compound & space group & system & theory & result & experiment \\
\hline
W2Hf2C3 & C2/m & - & PET-OMat-S (machine-learned potential) & softest optical mode frequency at q = 0 (negative if unstable) 118.0 cm-1 & - \\
tin tetrafluoride (SnF$_4$) & I$\bar{4}$3m & - & PET-OMAD-S+D3(BJ) (machine-learned potential) & volume per atom 13.2 Å³/atom & SnF4 (I4/mmm): volume 13.01 Å³/atom (diffraction) \\
Ba2BiBr & R-3m & -3% biaxial strain in the (0001) plane & DFT-PBEsol & volume per atom 40.7 Å³/atom & - \\
lanthanum palladium tin silicide (La$_2$Pd$_4$Sn$_3$Si) & P$\bar{4}$m2 & - & DFT-PBEsol & calculated band gap E$_g$ 0.00 eV & - \\